Simulation summary

Calculations on delafossite CuTaN2 in R-3m ((0001) plane strained biaxially by +1.2%) with PBE yield a calculated minimum vertical band gap of 0.831 eV.
With PBE, we obtain for monoclinic GaAl3B2P6 in Cm ((100) plane strained biaxially by -3%) a volume of 16.8 Å³ per atom.
With PBE, we obtain for InGaSb2 in P3m1 a polycrystalline shear modulus in the Voigt-Reuss-Hill approximation of 22.10 GPa, an E_VRH of 55.83 GPa, an elastic stiffness constant C11 of 70.29 GPa, an elastic stiffness constant C12 of 26.54 GPa, an elastic stiffness constant C13 of 19.10 GPa and an elastic stiffness constant C33 of 84.16 GPa.
With PBE0@PBE, we obtain for monoclinic YInGa4Al2N8 in Pm (-2.4% [100] uniaxial strain) a calculated electronic band gap of 3.35 eV.
Calculations on B11 ZrAg with PBEsol yield a density of states within about 0.2 eV of the Fermi energy of 0.554 states/eV per atom and a mean magnitude of the group velocity on the Fermi surface of 5.028 10⁵ m/s.
With GW (G0W0@PBE), we obtain for tetragonal NaBiHf2O6 in P4/mmm a calculated electronic band gap of 2.90 eV.
With GLLB-SC, we obtain for an isolated sheet of ordered Sn0.5Ge0.5Se (in-plane strain: +3.6%, biaxial) a harmonic mean of the directional hole effective masses of 0.496 m₀.
With WC, we obtain for a sheet of MoReSe4 (+2% biaxial strain in its plane) a density of states within about 0.2 eV of the Fermi energy of 0.492 states/eV per atom.
With PBEsol, we obtain for monoclinic ordered AlP0.5As0.5 in Cm (P = 3 GPa) a unit-cell parameter a of 12.93 Å, a b lattice parameter of 3.902 Å, a c lattice constant of 6.750 Å, a crystallographic density Dx of 3.168 g/cm3, a mean nearest-neighbor separation of 2.367 Å and a shortest As–neighbor distance in the first coordination shell of 2.418 Å.
Calculations on monoclinic LaYNb2O8 in P2 ((100) plane strained biaxially by +0.75%) with PBEsol yield a volume of 12.9 Å³ per atom.
Calculations on trigonal Lu2Bi2AsCl in P3m1 with r2SCAN+rVV10 yield a density of states within about 0.4 eV of the Fermi energy of 0.595 states/eV per atom.
Calculations on hexagonal close-packed Li (uniaxial [11-20] strain of +2%, laterally clamped) with PBE yield a mean nearest-neighbor separation of 3.044 Å, a shortest Li–neighbor distance in the first coordination shell of 3.044 Å and a maximum first-shell Li–neighbour separation r_max of 3.100 Å.
With rev-vdW-DF2, we obtain for trigonal WSbS3 in P3m1 a ΔEf of -0.11 eV atom⁻¹.
Calculations on rock-salt SnP in Fm-3m (-4.5% uniaxial strain along [001], other dimensions held) with PBEsol (remark: without LO-TO splitting) yield a highest-frequency Γ mode without LO–TO splitting of 253 cm^-1.
With r2SCAN, we obtain for orthorhombic MgFe11O16 in Pmm2 a largest local magnetic moment (spin contribution) of 4.060 Bohr magnetons.
With PET-OMat-S (machine-learned potential), we obtain for an isolated sheet of HfTiS2Se2 (uniaxial Δa/a0 = +2.4% at fixed transverse dimensions, with a the shortest lattice vector) an energy relative to the unstrained structure of 4.373 meV/atom and an in-plane uniaxial stress (+ tensile, − compressive) of 1.548 N/m.
Calculations on orthorhombic TiRuO4 in Pmn2_1 (-2.25% [001] uniaxial strain) with MACE-MPA-0 (machine-learned potential) yield an energy relative to the unstrained structure of 1.775 meV/atom and an applied uniaxial stress (σ > 0 for tension) of -2.137 GPa.
Calculations on monoclinic ordered Ge0.1Si0.9 in Cm (-1% [010] uniaxial strain) with PBEsol yield a harmonic mean of the directional hole effective masses of 0.209 m₀, an energy relative to the unstrained structure of 0.979 meV/atom and an applied uniaxial stress (σ > 0 for tension) of -1.563 GPa.
Calculations on monoclinic ordered Si0.375Ge0.625 in Pm with HSE06 yield a calculated minimum vertical band gap of 1.024 eV.
Calculations on tetragonal MgCdPb2O4 in P4mm (P = 4 GPa) with LDA yield a volume of 15.0 Å³ per atom.
Calculations on O3-NaCrO2 in R-3m with LDA yield a largest local magnetic moment (spin contribution) of 2.783 Bohr magnetons.
With MACE-MPA-0+D3(BJ) (machine-learned potential), we obtain for tetragonal CaYGaO4 in I4mm a volume of 12.1 Å³ per atom.
With PBEsol+D3(BJ), we obtain for ScGaO3 in R32 a conduction-band effective mass of 0.46 m₀.
In the lab, unstrained SnCl2 (Pnma) shows a band gap of 3.9 eV (300 K, diffuse reflectance). Calculations on PbCl2-type SnCl2 ((100) plane strained biaxially by +3%) with HSE06@PBE yield a calculated electronic band gap of 3.91 eV.
Calculations on trigonal AlYO3 in P3m1 with LDA yield a Debye temperature (elastic) of 381.8 K.
Calculations on hexagonal SrAuAs in P6_3/mmc ((10-10) plane strained biaxially by -1.5%) with r2SCAN yield an energy relative to the unstrained structure of 4.212 meV/atom and an average in-plane stress (tensile positive) of -1.861 GPa.
Calculations on monoclinic SnGe2O6 in C2/c ((001) plane strained biaxially by -0.5%) with HSE06@PBE yield a calculated electronic band gap of 4.10 eV.
Calculations on rhombohedral Li3Al2 in R-3m ((11-20) plane strained biaxially by +2.4%) with MACE-MPA-0 (machine-learned potential) yield a volume of 16.6 Å³ per atom.
Calculations on orthorhombic ordered W0.5Mo0.5N in Pmm2 with r2SCAN (remark: doubtful: the average over energy may be far from the value at the Fermi level itself, and can even change the other way) yield a density of states within about 0.2 eV of the Fermi energy of 0.510 states/eV per atom.
Calculations on an isolated sheet of ordered GaSe0.5S0.5 (in-plane strain: +1%, biaxial) with PBE yield a calculated electronic band gap of 1.81 eV.
With r2SCAN, we obtain for trigonal Ti4W2CN in P-3m1 a crystallographic density Dx of 9.117 g/cm3, a mean nearest-neighbor separation of 2.288 Å, a unit-cell parameter a of 2.927 Å, a c lattice constant of 14.36 Å and a mean W-site bond distance (CN = 12) of 2.920 Å.
With PBE, we obtain for monoclinic Cs5RbI6 in P2/m a polycrystalline shear modulus in the Voigt-Reuss-Hill approximation of 5.47 GPa and an E_VRH of 13.89 GPa.